[r²SCAN] La₄RhSi (C2/c, #15): energy of formation = -0.56 eV/atom
[r²SCAN] Y₄Ni₃Ag (Pmm2, #25): energy of formation = -0.33 eV/atom
[r²SCAN] Na₃As (P6₃cm, #185): energy of formation = -0.55 eV/atom; vs observed: formation enthalpy -200 kJ/mol (powder, experimental enthalpy quoted from thermochemical tables)
[r²SCAN] AgGa₆Sn (P-1, #2): energy of formation = 0.13 eV/atom
[r2SCAN+U] Ba₃In₂NpO₉ (P-3m1, #164): energy of formation = -2.80 eV/atom
[r2SCAN+rVV10] GeH₂At₂ (C2/m, #12): energy of formation = -0.08 eV/atom
[r2SCAN+rVV10] CsAgBrF (P6₃mc, #186): energy of formation = -1.63 eV/atom
[r2SCAN+rVV10] C10H8Cl2HgN2S2 (C2/c): energy of formation = -0.07 eV/atom
[r2SCAN+U] Y₂NiFeO₆ (P2₁/c, #14): energy of formation = -2.68 eV/atom
[r²SCAN] MgTiZnIn (Pmmm, #47): energy of formation = -0.19 eV/atom
[r2SCAN+rVV10] GeS₂ (Ibam, #72): energy of formation = -0.36 eV/atom; vs observed: GeS2 (phase not stated): formation enthalpy -125.4 kJ/mol (298 K)
[r²SCAN] NiIr₃Si₂ (Pmc2₁, #26): energy of formation = -0.50 eV/atom
[r²SCAN] Ba₂Rh₂Ga₃ (P2₁/c, #14): energy of formation = -0.62 eV/atom
[r²SCAN] HfCo₄Ge₆ (I-42m, #121): energy of formation = -0.16 eV/atom
[r²SCAN] YAg₂Al₃ (P6/mmm, #191): energy of formation = -0.36 eV/atom
[r2SCAN+rVV10] C₁₂H₆N₁₈ORb₂ (C2/c, #15): energy of formation = -0.12 eV/atom
[r²SCAN] WPd4 (I4/m): energy of formation = -0.07 eV/atom
[r2SCAN+rVV10] CsBa₂I₅ (Immm, #71): energy of formation = -1.98 eV/atom
[r²SCAN] Ni₇Sn (Fm-3m, #225): energy of formation = 0.01 eV/atom
[r²SCAN] MnCo₄Zn₂ (Cmmm, #65): energy of formation = -0.01 eV/atom
[r2SCAN+U] Li₂NiNpO₆ (P1, #1): energy of formation = -2.02 eV/atom
[r2SCAN+rVV10] C₁₂H₁₆AuS₈ (P1, #1): energy of formation = -0.03 eV/atom
[r2SCAN+rVV10] K₂PuCl₅ (Pnma, #62): energy of formation = -2.46 eV/atom
[r2SCAN+U] Li₂ScTiO₄ (Imm2, #44): energy of formation = -3.08 eV/atom
[r²SCAN] Zr₆C₂NS₃ (C2/m, #12): energy of formation = -1.58 eV/atom
[r2SCAN+rVV10] Y₆P₂Te₃S (C2/m, #12): energy of formation = -1.87 eV/atom
[r2SCAN+rVV10] Rb₂Ba₃Br₈ (C2/m, #12): energy of formation = -2.27 eV/atom
[r²SCAN] Ca₂Pd₃Al₉ (Cmcm, #63): energy of formation = -0.66 eV/atom
[r2SCAN+rVV10] In3BrCl5 (Cmmm): energy of formation = -1.18 eV/atom
[r²SCAN] Y₆RuS₄ (Cmcm, #63): energy of formation = -1.74 eV/atom
[r²SCAN] Mg₂Pt₃Si₅ (Cmc2₁, #36): energy of formation = -0.51 eV/atom
[r²SCAN] IrPd₂Al₂ (Cmmm, #65): energy of formation = -0.85 eV/atom